First-principles data

1. Ca1 Eu4 N3 (space group #166): r²SCAN formation energy -0.98 eV per atom
2. Cs2Sc2SnS6 (space group P-31m): PBE formation energy -1.38 eV per atom
3. Hf4 Ni1 Si4 (space group #12): r²SCAN formation energy -0.88 eV per atom
4. Ca2 Hf5 O12 (space group #1), NSP calculation: PBE formation energy -3.38 eV per atom
5. Cl7 Mn2 Mo1 (space group #5): r2SCAN+rVV10 formation energy -1.47 eV per atom
6. Al2 Nb1 Sc1 (space group #139): r²SCAN formation energy -0.40 eV per atom
7. Ge1 I3 Li1 (space group #160): r2SCAN+D4 formation energy -0.69 eV per atom
8. GdRh2S (space group P4mm): r²SCAN formation energy -1.01 eV per atom
9. Cs2 Li1 P1 (space group #63): r²SCAN formation energy -0.48 eV per atom
10. Li1 N2 Ta1 (space group #166): r2SCAN+rVV10 formation energy -1.27 eV per atom
11. Ba1 K2 Mn1 S4 (space group #121): PBE formation energy -1.11 eV per atom
12. Be1 Ir2 O12 Sr4 Zn1 (space group #2): r²SCAN formation energy -2.06 eV per atom
13. Nd2 Pb1 Pt2 (space group #127): PBE formation energy -0.96 eV per atom
14. Bi2 Hf1 O4 Te1 (space group #123): r²SCAN formation energy -1.91 eV per atom
15. SrZr2SnS6 (space group P21/m): r²SCAN formation energy -1.66 eV per atom
16. SbICl2 (space group Pnma): r2SCAN+rVV10 formation energy -0.83 eV per atom
17. Rb3Au3PbTe (space group R3m): r2SCAN+rVV10 formation energy -0.48 eV per atom
18. Ag1 K2 Sb1 (space group #63): PBE formation energy -0.42 eV per atom
19. In1 K1 Sn2 (space group #122): r²SCAN formation energy -0.26 eV per atom
20. SiO2 (silica) (space group #140): HSE06 formation energy -2.49 eV per atom; vs measured: SiO2 (P3221): formation enthalpy = -910.6 kJ/mol (298.15 K, CODATA key value)
21. Hf2Pd3 (space group I4/mmm): r²SCAN formation energy -0.77 eV per atom
22. Fe2 O6 Si1 (space group #136): r2SCAN+U formation energy -1.80 eV per atom
23. EuCu4P3 (space group P4/mmm): r²SCAN formation energy -0.51 eV per atom
24. B1 Be1 Ta1 (space group #62): PBE formation energy -0.51 eV per atom
25. Al2 C2 Mn1 (space group #13): r²SCAN formation energy 0.02 eV per atom
26. BiBO3 (bismuth orthoborate) (space group #161): HSE06 formation energy -1.85 eV per atom
27. Cl6 Fe1 Nb1 (space group #2): r2SCAN+U formation energy -1.34 eV per atom
28. Nb2 O11 Tb4 (space group #8): PBE formation energy -3.23 eV per atom
29. As2 Cs2 Ni1 (space group #63): PBE formation energy -0.42 eV per atom
30. Na2Fe(SO4)2 (space group P-1): r²SCAN formation energy -1.72 eV per atom
31. Fe1 P1 S4 (space group #12): r2SCAN+rVV10 formation energy -0.35 eV per atom
32. gamma-TiH (space group P42/mmc): PBE formation energy -0.37 eV per atom